First-principles data

When NbAu2Co intermetallic [#123] (lattice fixed to that of NbIr2Co) is calculated with DFT-LDA, the density of states within about 0.2 eV of the Fermi level is 1.584 states/eV per atom, the mean Fermi velocity is 2.036 10⁵ m/s and the largest spin moment on one atom is 0.000 μB. We ran DFT (PBEsol) on LaCdAg3Si2 (lanthanum cadmium silver silicide) [#38] and found that its volume is 19 Å³ per atom. We ran MS-B86bl on Ge2Cd2SeTe3 [#156] (remark: doubtful: it includes the strain energy of another functional's geometry) and found that its formation energy is -0.1 eV per atom. When CaLaInSn intermetallic [#38] is calculated with PET-MAD-S 1.6 (machine-learned potential), the formation energy is -0.8 eV per atom. We ran v2-sregTM on Zr2CoAs2 (zirconium cobalt arsenide) [#194] (remark: doubtful) and found that its spin polarisation near the Fermi level is -25.54 %. When Sr4Te3 (strontium telluride) [#166] is calculated with MACE-MPA-0+D3(BJ) (machine-learned potential), the shear modulus (Hill average) is 13.06 GPa, the Young's modulus (Hill average) is 33.36 GPa, the elastic constant C11 is 41.20 GPa, the elastic constant C12 is 13.69 GPa, the elastic constant C13 is 17.43 GPa and the elastic constant C33 is 45.54 GPa. We ran DFT (r2SCAN) on Cd7ZnSeTe7 [#160] (under biaxial strain of -2% in the (0001) plane) and found that its energy relative to the unstrained cell is 6.885 meV/atom and its mean in-plane stress, positive in tension is -1.561 GPa. When AgZnAlSe3 (silver zinc aluminum selenide) [#8] (Cm configuration, 57% heteroatomic pairs) is calculated with PET-OMAD-S (machine-learned potential), the volume is 24 Å³ per atom. We ran DFT (PBEsol) on Zr3CrAl2C2 [P3m1] and found that its formation energy is -0.5 eV per atom. When COTe [R3m] (+2% uniaxial strain along [11-20]) is calculated with PET-OMat-S+D3(BJ) (machine-learned potential), the volume is 26 Å³ per atom. We ran WC on SnSb3 [Pmm2] and found that its density of states within about 0.2 eV of the Fermi level is 0.378 states/eV per atom. We ran DFT (PBEsol) on Ti2Co4GaAl intermetallic [#123] (P4/mmm configuration, 100% heteroatomic pairs) and found that its density of states within about 0.4 eV of the Fermi level is 0.582 states/eV per atom, its spin polarisation near the Fermi level is 37.80 % and its largest spin moment on one atom is 0.560 μB. We ran DFT (r2SCAN) on SrIr3Ga2 intermetallic [#191] (+2.25% shear deformation between [1-100] and [11-20]) and found that its mean distance to the nearest neighbour is 2.646 Å, its shortest distance from Ga to its first shell of neighbours is 2.530 Å and its longest distance from Ga to its first shell of neighbours is 2.545 Å. We ran vdW-DF3-opt2 on La2Pd4Pt2Ga intermetallic [#12] (remark: doubtful: it includes the strain energy of another functional's geometry) and found that its formation energy is -0.9 eV per atom. When Cr2GaN (chromium gallium nitride) [#160] (magnetic ordering: ferromagnetic) is calculated with DFT (PBEsol), the volume is 11 Å³ per atom. We ran HISS on L12 TiIr3 [Pm-3m] (at 2 GPa) and found that its theoretical band gap is 0.0 eV. Measurements on VSn2 (Fddd) find a = 5.485, b = 9.488, c = 18.667 Å (diffraction, on the paper's own axes). We ran DFT (r2SCAN) on VSn2 intermetallic [#70] and found that its density is 7.920 g/cm³, its mean distance to the nearest neighbour is 2.775 Å, its lattice constant a is 5.508 Å, its lattice constant b is 9.410 Å, its lattice constant c is 18.66 Å and its shortest distance from Sn to another atom is 2.780 Å. We ran vdW-DF2 on Zr3VN (zirconium vanadium nitride) [#12] (remark: doubtful: it includes the strain energy of another functional's geometry) and found that its formation energy is -0.6 eV per atom. We ran SevenNet-l3i5 (machine-learned potential) on HfZrSi2 [P4/mmm] (+2% uniaxial strain along [100]) (remark: without LO-TO splitting) and found that its highest zone-center phonon frequency is 374 cm⁻¹. We ran DFT (r2SCAN) on RhTi4Al5 intermetallic [#123] and found that its density of states within about 0.2 eV of the Fermi level is 0.751 states/eV per atom, its shear modulus (Hill average) is 78.99 GPa, its Young's modulus (Hill average) is 197.3 GPa, its elastic constant C11 is 238.3 GPa, its elastic constant C12 is 58.77 GPa and its elastic constant C13 is 102.6 GPa. When ScPb2TaO6 (scandium lead tantalum oxide) [#123] is calculated with DFT (r2SCAN) (remark: doubtful), the mean electron effective mass is 0.47 electron masses. When FeCo2Ni2 intermetallic [#160] is calculated with DFT (PBEsol) (remark: without LO-TO splitting), the highest zone-center phonon frequency is 293 cm⁻¹. We ran DFT (PBEsol) on Fe2Pd9Bi intermetallic [#139] (at 2.5 GPa) (remark: not the ground state) and found that its volume is 15 Å³ per atom. We ran DFT (r2SCAN) on rutile niobium dioxide and found that its density of states within about 0.2 eV of the Fermi level is 0.467 states/eV per atom. When Fe4Ni3Pt2 intermetallic [#44] is calculated with PBEsol+DMFT, the largest lasting moment of a d shell in the paramagnet is 2.336 μB and the largest instantaneous moment of a d shell is 2.652 μB. When Mg2Sc2MnS6 (magnesium scandium manganese sulfide) [#12] is calculated with rSCAN, the net magnetic moment is 0.5 μB per atom. We ran DFT (PBEsol) on Ta2Al3Ti2 intermetallic [#166] and found that its density of states within about 0.2 eV of the Fermi level is 0.862 states/eV per atom. When Hf2ZrGeO8 [#121] is calculated with DFT (PBEsol), the density is 8.386 g/cm³, the mean distance to the nearest neighbour is 1.937 Å, the lattice constant a is 4.973 Å and the lattice constant c is 10.39 Å. When Hg5Se4Te [#156] (-0.5% [0001] uniaxial strain) is calculated with DFT (r2SCAN), the mean transverse strain is 0.154 %. We ran DFT (PBEsol) on La3In4Ge2 (lanthanum indium germanide) [#12] and found that its density of states within about 0.2 eV of the Fermi level is 0.405 states/eV per atom, its shear modulus (Hill average) is 36.69 GPa, its Young's modulus (Hill average) is 91.24 GPa, its Poisson's ratio (Hill average) is 0.243, its longitudinal speed of sound in a polycrystal is 3.909 km/s and its transverse speed of sound in a polycrystal is 2.276 km/s. We ran CAM-B3LYP on SnGeSe4 [#12] (remark: doubtful) and found that its theoretical band gap is 2.9 eV. When MnAuLi intermetallic [#107] (spin-parallel state) is calculated with DFT (r2SCAN), the volume is 16 Å³ per atom.